DFT results

Calculations on YRa2SbO6 in Fm-3m with HSE06 hybrid DFT yield a theoretical bandgap of 5.33 eV. With r2SCAN meta-GGA, we obtain for Pt3Rb2Se4 in Fmmm an optical dielectric constant calculated with r2SCAN of 6.81. Calculations on Sc2OsPt in Fm-3m with GGA-PBEsol yield a phonon-limited resistivity along the most conductive direction at 300 K of 4.83 μΩ·cm, a ratio of the largest to the smallest principal resistivity of 1.00, a phonon-limited electrical resistivity at 77 K from the Ziman formula of 0.74 μΩ·cm, a phonon-limited temperature coefficient of resistivity α (300 K) of 0.37 % per K, a Drude relaxation time at 300 K of 78.3 fs and a DFT-PBEsol intraband plasma frequency of 3.59 eV. With r²SCAN+rVV10, we obtain for Bi2OS2 in P4/nmm an electron density-of-states effective mass of 1.47 mₑ, a m*e along the lightest axis of 0.17 mₑ, a heaviest principal electron mass of 22.96 mₑ, an energy of the next band above the CBM at the same k-point, relative to the CBM of 0.12 eV, a hole DOS mass of 1.18 mₑ and a minimum eigenvalue of the hole effective-mass tensor of 0.14 mₑ. Calculations on Freon 31 (CH2ClF) in P2_1 with rev-vdW-DF2 yield a theoretical bandgap of 5.92 eV. As measured, Sr2YTaO6 (P21/c) has a volume of 14.04 Å³/atom (293 K, diffraction). With r2SCAN meta-GGA, we obtain for double perovskite strontium yttrium tantalate a V/N of 14.1 Å3/atom. With derived from a calculation of effective masses (r²SCAN on HSE06+D3's structure, without spin-orbit coupling), we obtain for CuYTe2 in P2/m an e–h directional contrast at the r²SCAN level of 2.3. Calculations on InSbBr6 in C2 with a fit to the RPA's screening (on r²SCAN's bands) yield an inverse screening length of 1.16 Å⁻¹. Experimentally, CoAsS (Pca21) has a density of 6.33 g/cm³. With r2SCAN meta-GGA, we obtain for cobaltite (cobalt arsenide sulfide) a density of 6.41 g cm⁻³, a decomposition energy (negative if stable) of 6 meV per atom and a cohesive energy of the solid of 3.99 eV/atom. With r2SCAN meta-GGA, we obtain for YSiH in I4_1/amd a V/N of 15.0 Å3/atom. Calculations on Cu4Li3Se4 in C2/m with r²SCAN+rVV10 yield a photon-energy span of the optically clear window above the lowest-lying plasmon mode of 0.00 eV, an energy width of the hyperbolic regime of 0.83 eV, a chroma in the L*a*b* color space of 3, a L* colour parameter of 56, a CIE a* of 0.00 and a b* of -3. With HSE06 hybrid DFT, we obtain for chalcopyrite-type CuPN2 a net spin moment of 0.00 μ_B/atom. With GGA-PBEsol, we obtain for PdSnPo in P213 an E_form of -0.33 eV/atom. Calculations on KAs3O4Cl2 in P1 with r²SCAN+rVV10 yield a V/N of 18.2 Å3/atom. Calculations on NbInK2S4 in I-42m (start: r²SCAN) with G0W0 from r²SCAN yield a lowest direct Eg^QP (G0W0 from r2SCAN) of 2.88 eV and an energy difference between the lowest direct and fundamental quasiparticle gaps (G₀W₀, r²SCAN starting point) of 0.22 eV. With derived from perturbation theory for the dielectric response (r²SCAN), we obtain for tungsten(IV) sulfide (WS2) in P31m a largest principal refractive index of 4.84 and an average transverse effective charge of tungsten of -0.98 e. In the lab, HgBr (I4/mmm) shows a highest zone-centre phonon of 221 cm⁻¹ (tetragonal, single crystal, 300 K, A1g mode, Raman scattering). With r²SCAN+rVV10, we obtain for HgBr in I4/mmm (remark: without LO-TO splitting) a highest phonon wavenumber at q = 0 (without LO–TO splitting) of 209 cm⁻¹. With r²SCAN+rVV10, we obtain for NaBiI4O12 in Cc a density of 5.62 g cm⁻³, a decomposition energy (negative if stable) of 0 meV per atom and a cohesive energy of the solid of 3.13 eV/atom. Calculations on Ta2HfGaN2 in P6_3/mmc with r²SCAN, for the best-conducting or the mean polarisation yield a first plasmon energy Ep (best-conducting or mean polarisation) of 19.54 eV. Calculations on tungsten(VI) iodide (WI6) in P-31m with rev-vdW-DF2 yield a theoretical bandgap of 0.00 eV. Calculations on Ra5Ge3 in I4/mcm with r2SCAN meta-GGA yield a spin polarization P of the electric current (P < 0 for minority spin) of 0.0 %, a minimum plasma frequency over all directions of 1.18 eV, a ħω_p (largest principal component) of 1.90 eV, a ρ0λ of 72.9 10⁻¹⁶ Ω m², a best-axis ρλ product of 60.0 10⁻¹⁶ Ω m² and a resistivity–mean free path product along the least favorable axis of 128.1 10⁻¹⁶ Ω m². Calculations on Tl2ScSe2 in R-3m (wavelength: 633, thickness: 10) with GGA-PBE yield a chroma in the L*a*b* color space of 2, a fraction of incident solar radiation absorbed by a flat surface of 58 %, a luminous transmittance T_lum at a film thickness of 10 nm of 30 % and an energy width of the hyperbolic regime of 0.21 eV. When RuTe2 (Pa-3) is measured, the volume is 21.75 Å³/atom (diffraction). Calculations on ruthenium ditelluride (RuTe2) in Pa-3 with r2SCAN meta-GGA yield a V/N of 22.3 Å3/atom. With at 0 K, r²SCAN+rVV10, we obtain for Ag2HgI4 in I-4 a largest linear electro-optic coefficient at constant strain of 14.39 pm/V, a maximum n³r (clamped) of 172.8 pm/V and a constant-strain n³r normalised by the permittivity along the field for the most favourable direction of 19.44 pm/V.